Computed values

Formula & Symmetry & System & measured & Method & Remark & Result \\
\hline
La2NAs & P4/mmm & - & - & r2SCAN & - & Voigt–Reuss–Hill shear modulus 54.92 GPa; VRH-averaged elastic modulus E 136.0 GPa; elastic stiffness c11 157.0 GPa; elastic stiffness c12 62.06 GPa; elastic stiffness c13 40.04 GPa; elastic stiffness c33 180.2 GPa \\
Pb2ScBiSn2O9 & Cmmm, orthorhombic & constrained to the Ba2ScBiSn2O9 lattice & - & r2SCAN & - & onset energy of strong light absorption (abs. coeff. 10/μm) 3.143 eV; power reflection coefficient at 589 nm 21.19 %; optical constant n at 589 nm 2.706; 589 nm extinction coefficient 0.000; optical constant n at 193 nm 2.146; 193 nm extinction coefficient 1.706 \\
CaCdPH & P63mc & +2% biaxial strain in the (0001) plane, other dimensions held & - & DD-RSH-CAM & - & calculated minimum vertical band gap 2.061 eV \\
Si2C3 & R3m, rhombohedral & P = 2 GPa & - & MACE-MPA-0 (machine-learned potential) & - & volume 9.4 Å^3/atom \\
Ti3MnFe2 & P4/mmm & - & - & PET-OMat-S (machine-learned potential) & without LO-TO splitting & highest-frequency Γ mode without LO–TO splitting 357 cm^-1 \\
ordered Ta0.5Nb0.5C & Pm, monoclinic & - & - & WC & - & near-Fermi-level density of states (DOS, window half-width ≈ 0.4 eV) 0.343 states/eV per atom \\
Na3CrH6 & C2/m, monoclinic & - & - & HSE06 & - & maximum atom-resolved spin moment 2.988 μ_B \\
Mn7Pd9 & I4/mmm, tetragonal & - & - & r2SCAN & not the ground state & near-Fermi-level density of states (DOS, window half-width ≈ 0.4 eV) 0.317 states/eV per atom; spin polarization near EF -20.15 %; maximum atom-resolved spin moment 4.185 μ_B \\
Nb5CN4 & R-3m & at 5 GPa & - & PBEsol & - & volume 10.5 Å^3/atom \\
TiSeS4 & P2/m, monoclinic & - & - & r2SCAN & - & onset energy of strong light absorption (abs. coeff. 10/μm) 1.110 eV; power reflection coefficient at 589 nm 34.07 %; optical constant n at 589 nm 2.917; 589 nm extinction coefficient 1.534; optical constant n at 193 nm 0.855; 193 nm extinction coefficient 2.189 \\
NpF3 & P63/m & - & - & r2SCAN+SOC & - & net spin moment 0.97 μB/atom \\
BeNa2GeO4 & I-4, tetragonal & - & - & HSE06 & - & calculated minimum vertical band gap 5.834 eV; hole conductivity effective mass (directional harmonic mean) 1.925 m0 \\
Hf3Ti3CoSeS & P-6, hexagonal & (0001)-plane biaxial strain: -1.6% & - & TM & - & near-Fermi-level density of states (DOS, window half-width ≈ 0.2 eV) 0.664 states/eV per atom \\
C20H12F2N4O4 & Cc, monoclinic & - & - & rVV10 & - & Voigt–Reuss–Hill shear modulus 5.94 GPa; VRH-averaged elastic modulus E 15.71 GPa; isotropic Poisson ratio (VRH) 0.323 \\
Mg2ZnAl & P63/mmc, hexagonal & - & - & LDA & - & ΔHf 0.02 eV/atom \\
RuNi2Ga & P4/mmm, tetragonal & - & - & MACE-MPA-0 (machine-learned potential) & - & lowest Γ-point phonon frequency excluding acoustic modes (imaginary reported as negative) 71.58 cm^-1 \\
Rb3Na3Cd6AsP5 & P31m, trigonal & - & - & PET-OMat-S (machine-learned potential) & - & Voigt–Reuss–Hill shear modulus 19.06 GPa; VRH-averaged elastic modulus E 46.96 GPa; elastic stiffness c11 87.26 GPa; elastic stiffness c12 33.99 GPa; elastic stiffness c13 8.03 GPa; elastic stiffness c33 31.63 GPa \\
InGaO3 & C2/c, monoclinic & - & InGaO3 (P63/mmc): volume = 11.42 Å³/atom (diffraction) & PBEsol & - & volume 12.4 Å^3/atom \\
RbAg2TlSe2 & P-3m1, trigonal & ordered P-3m1 structure with 62% unlike-atom pairs & - & HSE06 & - & volume 28.7 Å^3/atom \\
TiFeCoSi & P42/mmc, tetragonal & - & - & OFR2 & - & calculated band gap Eg 0.00 eV \\
NaSrHfNbO6 & F-43m & - & - & LDA & doubtful: it includes the strain energy of another functional's geometry & ΔHf -3.28 eV/atom \\
ScTaFeGe2 & C2/m, monoclinic & - & - & PBEsol & - & ΔHf -0.52 eV/atom \\
Cu2Mn2TeO6 & C2/m, monoclinic & - & - & r2SCAN & not the ground state; doubtful & maximum atom-resolved spin moment 3.473 μ_B \\
YIrInGa4 & P4/mmm, tetragonal & - & - & SevenNet-l3i5 (machine-learned potential) & - & compression modulus 95 GPa \\